Within PET-OMAD-S (machine-learned potential), hexagonal cadmium oxide (CdO) (space group P63/mmc) is found to have a bulk modulus of 116 GPa. In experiments on CdO (Fm-3m), the bulk modulus is 150 GPa (powder, high-pressure X-ray diffraction).